Zn3N2 (space group Ia-3), Cd substituting for Zn, 1 in 24 by HISS → calculated largest gap near E_F 1.520 eV, calculated E_LUMO − E_HOMO 1.520 eV; vs expt.: Zn3N2 (anti-bixbyite, Ia-3): optical gap = 1.49 eV (direct; sputtered polycrystalline film with about 5 at.% oxygen, Tauc plot)
cotunnite-type calcium fluoride, point defect Zn_Ca, 1 out of 8 by DFT-LDA → calculated largest gap near E_F 6.053 eV, calculated E_LUMO − E_HOMO 6.053 eV; vs expt.: undoped CaF2 (Fm-3m): band gap = 12.6 eV
ordered K₁.₅Na₀.₅ZnSn (space group Pm, monoclinic) by HISS → calculated largest gap near E_F 0.503 eV, calculated E_LUMO − E_HOMO 0.503 eV
BaTiO₃ (barium titanate) (space group Amm2, orthorhombic), point defect Rb_Ba, 1 out of 8 by HSE (remark: doubtful: a missing or small moment may come from starting with too little spin, or none) → calculated largest gap near E_F 3.757 eV, net spin magnetisation per cell 0.000 μ_B, maximum atom-resolved spin moment 0.000 μ_B; vs expt.: undoped BaTiO3 (perovskite, P4mm): band gap = 3.3 eV (approximate)
InB₄PSb₄ (space group I-4, tetragonal), point defect V_Sb×, 30-site supercell by HSE → calculated largest gap near E_F 0.612 eV, calculated E_LUMO − E_HOMO 0.000 eV
Cs₄HClBr₂ (space group P2/m, monoclinic), point defect V_Br× (site 2 of 2), 32-site supercell by DFT-LDA → calculated largest gap near E_F 2.215 eV, calculated E_LUMO − E_HOMO 0.194 eV
Y₇CoI₁₂ (space group R-3, rhombohedral) by HSE → calculated largest gap near E_F 0.784 eV, calculated E_LUMO − E_HOMO 0.784 eV
MgScGaS4 (space group Imma) by HSE → calculated largest gap near E_F 1.387 eV, calculated E_LUMO − E_HOMO 1.387 eV
CaPbSn₂O₆ (space group Amm2, orthorhombic), point defect V_O× (site 2 of 4), 30-site supercell by DD-r²SCANH → calculated largest gap near E_F 3.310 eV, calculated E_LUMO − E_HOMO 3.310 eV
La2CdZnAs2O2 (space group P-4m2), neutral As-on-Zn antisite, 32-atom cell by r²SCAN (remark: doubtful: the moment doesn't fit the electron count, so bands are partly filled on this k-mesh) → calculated largest gap near E_F 0.480 eV, calculated E_LUMO − E_HOMO 0.000 eV
ordered In₀.₆₂₅Al₀.₃₇₅Sb (space group Cm, monoclinic) by HSE → calculated largest gap near E_F 0.744 eV, calculated E_LUMO − E_HOMO 0.744 eV
AlB₃N₄ (space group P-43m, cubic) by HSE → calculated largest gap near E_F 4.965 eV, calculated E_LUMO − E_HOMO 4.965 eV
stannite copper cadmium tin selenide (space group I-42m, tetragonal), point defect C_Se, 1 out of 16 by HSE (remark: doubtful: the run may have ended in a false, metastable or unconverged electronic or spin state) → calculated largest gap near E_F 0.476 eV, calculated E_LUMO − E_HOMO 0.000 eV; vs expt.: undoped Cu2CdSnSe4 (I-42m): band gap = 0.89 eV
La₂GeMoO₈ (space group I-4, tetragonal), point defect V_La× (site 2 of 2), 24-site supercell by HSE → calculated largest gap near E_F 2.232 eV, calculated E_LUMO − E_HOMO 0.454 eV, net spin magnetisation per cell 3 μ_B, maximum atom-resolved spin moment 0.649 μ_B
FrSbO₃ (space group R-3, rhombohedral), point defect P_O, 1 out of 18 by RS-DDH → calculated largest gap near E_F 3.695 eV, calculated E_LUMO − E_HOMO 3.695 eV, net spin magnetisation per cell 1 μ_B, maximum atom-resolved spin moment 0.600 μ_B
NaYCo₄O₈ (space group F-43m, cubic), point defect Y_Co×, 28-site supercell by rSCAN → calculated largest gap near E_F 0.635 eV
ordered Rb₀.₅K₀.₅MgBi (space group P4mm, tetragonal), point defect Ca_K, 1 out of 4 by HSE → calculated largest gap near E_F 0.612 eV, calculated E_LUMO − E_HOMO 0.000 eV
ordered NaAlS₀.₅Se₁.₅ (space group C2, monoclinic), point defect Sn_Al, 1 out of 8 by r²SCANh (remark: doubtful: a hybrid seldom loses a moment, so this one has probably kept a false state from its start) → calculated largest gap near E_F 1.893 eV, calculated E_LUMO − E_HOMO 0.000 eV, net spin magnetisation per cell 0.000 μ_B, maximum atom-resolved spin moment 0.000 μ_B
chalcopyrite copper aluminum diselenide, point defect Sc_Cu, 1 out of 8 by HSE (remark: doubtful: the moment doesn't fit the electron count, so bands are partly filled on this k-mesh) → calculated largest gap near E_F 1.833 eV, calculated E_LUMO − E_HOMO 0.000 eV, net spin magnetisation per cell 1.5 μ_B, maximum atom-resolved spin moment 0.717 μ_B; vs expt.: undoped CuAlSe2 (chalcopyrite, I-42d): band gap = 2.67 eV
chalcostibite CuSbS2 (space group Pnma), Mn substituting for Sb, 1 in 8 by HSE → calculated largest gap near E_F 1.244 eV, calculated E_LUMO − E_HOMO 0.000 eV, net spin magnetisation per cell 4 μ_B, maximum atom-resolved spin moment 4.407 μ_B; vs expt.: CuSbS2 (Pnma): band gap = 1.5 eV (direct, p-type)
CuSiO₃ (copper metasilicate) (space group Pmma, orthorhombic) by GW (G0W0 from HSE06) (remark: not the ground state; doubtful) → calculated largest gap near E_F 6.162 eV; vs expt.: CuSiO3 (dehydrated dioptase, R-3): band gap = 3.52 eV (powder, 300 K, UV-VIS reflectance)
BaCrSeO₆ (space group C2, monoclinic), point defect Oᵢ×, 27-site supercell by HSE → calculated largest gap near E_F 2.609 eV, calculated E_LUMO − E_HOMO 2.609 eV, net spin magnetisation per cell 6 μ_B, maximum atom-resolved spin moment 2.153 μ_B
ordered Ga₀.₃₇₅Al₀.₆₂₅P₀.₆₂₅As₀.₃₇₅ (space group Cm, monoclinic) by HISS → calculated largest gap near E_F 2.357 eV, calculated E_LUMO − E_HOMO 2.357 eV
LiLa₂FeO₆ (space group R-3, rhombohedral), point defect Sc_La, 1 out of 8 by r²SCAN (remark: not the ground state) → calculated largest gap near E_F 1.295 eV, calculated E_LUMO − E_HOMO 1.295 eV
ordered Cd₀.₇₅Zn₀.₂₅Se₀.₅Te₀.₅ (space group Amm2, orthorhombic), point defect Cd_Te×, 32-site supercell by HSE → calculated largest gap near E_F 0.996 eV, calculated E_LUMO − E_HOMO 0.996 eV
Ca₃SiO (space group Imma, orthorhombic), point defect P_Si, 1 out of 8 by HSE → calculated largest gap near E_F 0.646 eV, calculated E_LUMO − E_HOMO 0.000 eV; vs expt.: undoped Ca3SiO (Imma): band gap = 0.87 eV (powder, diffuse reflectance)
Fr₃FeF₆ (space group Fm-3m, cubic), point defect Mn_Fe, 1 out of 4 by r²SCAN → calculated largest gap near E_F 1.954 eV, calculated E_LUMO − E_HOMO 0.000 eV
trirutile-type magnesium tantalate by PBEsol0 → calculated largest gap near E_F 5.119 eV, calculated E_LUMO − E_HOMO 5.119 eV; vs expt.: band gap = 4.28 eV (absorption edge in optical transmission)
La₂HfO₅ (space group Cmcm, orthorhombic) by HISS → calculated largest gap near E_F 5.777 eV, calculated E_LUMO − E_HOMO 5.777 eV
Ga7P2As2Sb3 (space group Cm), neutral Sb-on-P antisite (site 2 of 2), 28-atom cell by evGW0@r²SCAN → calculated largest gap near E_F 0.897 eV, calculated E_LUMO − E_HOMO 0.897 eV
CdCN2 (space group R-3m), Zr substituting for Cd, 1 in 8 by GGA-PBEsol → calculated largest gap near E_F 2.087 eV, calculated E_LUMO − E_HOMO 0.000 eV
ZrPtS3Te (space group P3m1), neutral S-on-Te antisite, 24-atom cell by HSE → calculated largest gap near E_F 0.718 eV, calculated E_LUMO − E_HOMO 0.718 eV